Computed values

r²SCAN run on tetragonal Ti2TcSi6 (I4/mmm, No. 139) finished: average volume per atom = 13.5 Å³ per atom
r2SCAN+rVV10 run on orthorhombic CsTa3Te3 (Cmcm, No. 63) finished: average volume per atom = 33.4 Å³ per atom
r2SCAN+rVV10 run on Zr3C2Bi2 (R-3m) finished: average volume per atom = 19.8 Å³ per atom
GGA-PBEsol run on tetragonal LaCoGe (P4/nmm, No. 129) finished: average volume per atom = 19.8 Å³ per atom [observed: volume 20.60 Å³/atom (diffraction)]